Compound & Space group & Case & Method & Remark & Result & measured \\
\hline
CaYZn2 & Fm-3m & - & r2SCAN+SOC & - & volume 23.1 Å^3/atom & - \\
Al4N2PAs & Pmm2 & - & TM & - & DOS near E_F (about ±0.2 eV) 0.115 states/eV per atom & - \\
Y-Pd compound YPd & Cmcm & - & r2SCAN+rVV10 & - & DOS near E_F (about ±0.2 eV) 0.633 states/eV per atom & - \\
yttrium magnesium boride (YMgB4) & P6/mmm & 2 + 2 superlattice & r²SCAN & - & volume 10.8 Å^3/atom & - \\
V-Cu-Zn compound VCu2Zn & P4/mmm & - & GGA-PBEsol & - & mean ρ_0 × λ over crystal directions 6.888 10⁻¹⁶ Ω m²; basal-plane ρλ 5.595 10⁻¹⁶ Ω m²; ρ_0λ along c 12.81 10⁻¹⁶ Ω m²; Voigt-Reuss-Hill Poisson ratio ν_VRH 0.340; longitudinal wave speed c_L in a polycrystal 5.351 km/s; polycrystalline shear wave velocity 2.636 km/s & - \\
monoclinic gallium(III) oxide & - & +1% uniaxial strain along [010] & r²SCAN & - & volume 10.6 Å^3/atom & unstrained Ga2O3 (C2/m): volume 10.44 Å³/atom (273 K, diffraction) \\
barium zincate (BaZnO2) & P3121 & -3% uniaxial strain along [1-100] & rigid-ion Morse (force field) & - & lowest optical-branch frequency at the BZ center (negative for an imaginary mode) 87.40 1/cm & - \\
Pt6AgSb & Fm-3m & on the lattice of Pt6CuSb & GGA-PBEsol & without LO-TO splitting & ω_max(Γ) 216 1/cm & - \\
W-Mo-Ir-Co compound WMoIrCo & Pmmm & - & GGA-PBEsol & - & lowest optical-branch frequency at the BZ center (negative for an imaginary mode) 127.2 1/cm & - \\
inverse Heusler AlFeMn2 & F-43m & - & GGA-PBEsol & doubtful & Debye temperature (elastic) 501.8 K & - \\
Eu-La-Pt-Zn compound EuLaPt2Zn2 & P-3m1 & - & HSE & without LO-TO splitting & ω_max(Γ) 187 1/cm & - \\
beryllium zinc sulfide (Be4ZnS5) & R3m & - & r²SCAN & - & low-frequency dielectric constant 7.5 & - \\
yttrium scandium oxide (Y3ScO6) & R-3 & -2% uniaxial strain along [11-20] & r²SCAN & - & low-frequency dielectric constant 12.8 & - \\
Sc-Ni-Zn compound Sc2NiZn & Fm-3m & - & GGA-PBEsol & - & formation energy per atom -0.42 eV per atom & - \\
LaLuCu2O2Se2 & P4mm & - & r²SCAN & - & volume 17.0 Å^3/atom & - \\
cobalt hafnium niobium silicide (Co4HfNbSi4) & Cmmm & - & HSE & - & volume 12.7 Å^3/atom & - \\